DFT results

La2InCu (Fm-3m), on the lattice of La2AgCu | DFT-HSE06 | computed electronic band gap 0.00 eV
CoMoN2 (P63/mmc) | DFT (LDA) | computed electronic band gap 0.00 eV
anti-Ruddlesden–Popper Ca<sub>4</sub>As<sub>2</sub>O (I4/mmm) | PBEsol+D3(BJ) | computed electronic band gap 1.15 eV
Al<sub>6</sub>N<sub>2</sub>P<sub>3</sub>As (P3m1) | DFT-HSE06 | computed electronic band gap 0.20 eV
AgSbS (C2/m) | DFT-HSE06 | computed electronic band gap 0.34 eV
hexagonal beryllium nitride | DD-RSH-CAM | computed electronic band gap 5.62 eV [expt.: Be3N2 (Ia-3): band gap = 3.8 eV (film, ellipsometry)]
BaPt<sub>2</sub>In<sub>2</sub> (I4/mmm), at 3 GPa | HISS | computed electronic band gap 0.00 eV
Ta<sub>4</sub>Au (I4/m) | DFT-HSE06 | computed electronic band gap 0.00 eV
CsBaCO<sub>3</sub>F (P-6m2), at the lattice parameters of CsSrCO<sub>3</sub>F | DFT-HSE06 | computed electronic band gap 6.29 eV
PdNi<sub>2</sub>Ge<sub>4</sub> (R-3m) | DFT (LDA) | computed electronic band gap 0.00 eV
HgBi<sub>2</sub>F<sub>8</sub> (C2/m) | evGW0@PBEsol | computed electronic band gap 5.76 eV
SnGeSeTe (P4mm) | DFT-r2SCAN | computed electronic band gap 0.33 eV
NaMnSe<sub>2</sub> (I-4m2) | DFT-HSE06 | computed electronic band gap 0.00 eV
Cu<sub>2</sub>CaGeTe<sub>4</sub> (I-42m), -2.4% isotropic strain within the (100) plane | HSE03 | computed electronic band gap 1.16 eV
Sn<sub>3</sub>S<sub>2</sub>Se<sub>4</sub> (P3m1) | HSE06+D3(BJ) | computed electronic band gap 1.35 eV
LaScTa2O8 (C2), -1% biaxial strain in the (100) plane | GW (G0W0 from HSE06) | computed electronic band gap 5.95 eV
fluorite ceria | LAK | computed electronic band gap 2.14 eV [expt.: band gap = 3.2 eV (approximate value)]
Ti3MnFe2 (P4/mmm), at 4 GPa | PBEsol+DMFT | computed electronic band gap 0.00 eV
ZrAuAg<sub>2</sub> (Pmm2) | DFT-HSE06 | computed electronic band gap 0.00 eV
KMgSb (P4/nmm) | HSE12 | computed electronic band gap 2.08 eV
In<sub>5</sub>NP<sub>4</sub> (R3m) | vdW-DF3-opt1 | computed electronic band gap 0.00 eV
CsLiNiF<sub>6</sub> (P312), at the lattice parameters of CsLiPdF<sub>6</sub> | DD-RSH-CAM | computed electronic band gap 8.69 eV
WNbMo<sub>4</sub> (P-3m1) | HISS | computed electronic band gap 0.00 eV
zinc hexafluorosilicate (ZnSiF<sub>6</sub>) (Fm-3m) | DFT-r2SCAN | computed electronic band gap 6.94 eV